DFT results

Tl2MnSiSe4 (I-42m) by hybrid DFT (HSE06) → volume 27.2 Å³/atom
Co6 Ir1 Ni5 (Cmmm), +4.5% [001] uniaxial strain by PET-OMat-S (machine-learned potential) (remark: doubtful: it relaxed to a cell whose proportions differ from the given one's by over 8%) → volume 11.4 Å³/atom
Cl2 Po1 (Fm-3m) by DFT (LDA) → volume 27.6 Å³/atom; vs experiment: Cl2 Po1 (Pmmm): volume 23.77 Å³/atom (diffraction)
ordered Mg0.25Zn0.25Hg0.5Se0.25Te0.75 (Pmm2) by DFT (r2SCAN) → volume 31.5 Å³/atom
VZr5C6 (C2/m) by DFT (PBEsol) → volume 12.1 Å³/atom
Ge2 Hf1 (Cmcm) by DFT (r2SCAN) → volume 17.7 Å³/atom; vs experiment: volume 18.03 Å³/atom (diffraction)
Co1 O6 Pd1 Sr1 (P312) by PET-OMat-S (machine-learned potential) → volume 13.4 Å³/atom
C13H10N4O5 (C2), biaxially strained by +1.5% in the (010) plane by rVV10 → volume 9.8 Å³/atom; vs experiment: unstrained C13H10N4O5 (C2): volume 9.89 Å³/atom (120 K, diffraction)
Bi2 Fe1 O6 Pb1 (R3), R3 ordering, 29% unlike pairs by PET-OMat-S (machine-learned potential) → volume 14.8 Å³/atom
C6H4BrNO (P21/c), under 4 GPa by HSE06+D3 → volume 10.0 Å³/atom; vs experiment: C6H4BrNO (P21/c) at ambient pressure: volume 12.52 Å³/atom (290 K, diffraction)
ordered Mg0.5Cd0.5Se (P-3m1) by hybrid DFT (HSE06) → volume 21.9 Å³/atom
Ga2 Te5 (Cmc21) by HSE06+D3 → volume 32.7 Å³/atom
δ-WN by DFT (PBEsol) → volume 10.1 Å³/atom; vs experiment: volume 10.23 Å³/atom (diffraction)
Fe2WCSn (P4/mmm) by hybrid DFT (HSE06) → volume 13.5 Å³/atom
ordered Zn0.6Hg0.4S0.2Te0.8 (R3m) by PET-OMat-S (machine-learned potential) → volume 30.5 Å³/atom
MoCo3 (P-6m2) by DFT (PBEsol) → volume 11.7 Å³/atom; vs experiment: MoCo3 (P63/mmc): volume 11.69 Å³/atom (diffraction)
Cu2 Se4 Si1 (I-42m), biaxially strained by +0.8% in the (110) plane by SevenNet-0 (machine-learned potential) → volume 23.0 Å³/atom
Ba1 O6 Rh1 S1 (P312) by DFT (r2SCAN) → volume 13.4 Å³/atom
Ca2 Ga1 Pt2 (Immm) by DFT (PBEsol) → volume 20.7 Å³/atom
Pd2AuTl (Fm-3m) by DFT (r2SCAN) → volume 17.4 Å³/atom
Au1 K1 O2 (Cmcm) by MACE-MPA-0 (machine-learned potential) → volume 21.0 Å³/atom; vs experiment: Au1 K1 O2 (Pmmm): volume 15.75 Å³/atom (diffraction)
BaBi2Sc2O7 (R32) by hybrid DFT (HSE06) → volume 20.5 Å³/atom
Ce1 Cu1 Hf2 N4 (Cmcm), biaxially strained by +0.8% in the (001) plane by MACE-MPA-0 (machine-learned potential) → volume 12.4 Å³/atom
ordered Zr0.75Ti0.25Se0.5Te1.5 (P2/m) by r2SCAN+D3(BJ) → volume 28.8 Å³/atom
Ag1 Al1 Cu1 Mn1 (F-43m) by DFT (PBEsol) → volume 14.1 Å³/atom
F6 Pd1 Ta1 (Fm-3m), under 4 GPa by DFT (PBEsol) → volume 18.0 Å³/atom
Mo1 N2 V3 (P3m1) by DFT (PBEsol) → volume 10.8 Å³/atom
Sr2ZrPbO6 (C2/m) by SOGGA11 → volume 14.8 Å³/atom
As3 H4 Mn1 N1 S6 (R3) by PET-OMat-S (machine-learned potential) → volume 18.6 Å³/atom; vs experiment: volume 17.63 Å³/atom (93 K, diffraction)
Co5Pd (P4/mmm) by DFT (PBEsol) → volume 11.2 Å³/atom
Cd1 I4 V1 (C2/m) by r2SCAN+D3(BJ) → volume 34.4 Å³/atom
Ca3 O5 Si1 (I4/mcm) by DFT (LDA) → volume 11.5 Å³/atom; vs experiment: Ca3 O5 Si1 (Cm): volume 13.36 Å³/atom (diffraction)